First-principles data

compound  space group  case  functional  result  experimental value
rutile germania  P4_2/mnm  -  r2SCAN  strongest Raman line 691 cm-1; strongest Raman line percent of area 85; strongest Raman line efficiency 55 ×10⁻⁹ per cm per sr; total Raman efficiency 64 ×10⁻⁹ per cm per sr; mean electronic permittivity 4.01  electronic permittivity 4.1 (in the basal plane)
Y3Ni6Ga2  Im-3m  -  r2SCAN  phonon energy below which half of the resistivity at 77 K lies 14 meV  -
In2TeS2  I41md  -  r²SCAN+rVV10  energy above hull 35 meV/atom; cohesive energy 3.41 eV/atom; density 4.52 g/cm³; formation energy with spin-orbit coupling -0.618 eV/atom  -
BaNiF5  P2_12_12_1  600 K  r²SCAN+U  lattice thermal conductivity within one 100 nm grain (a) 0.84 W/(m K); lattice thermal conductivity within one 100 nm grain (b) 0.88 W/(m K); lattice thermal conductivity within one 100 nm grain (c) 0.97 W/(m K)  -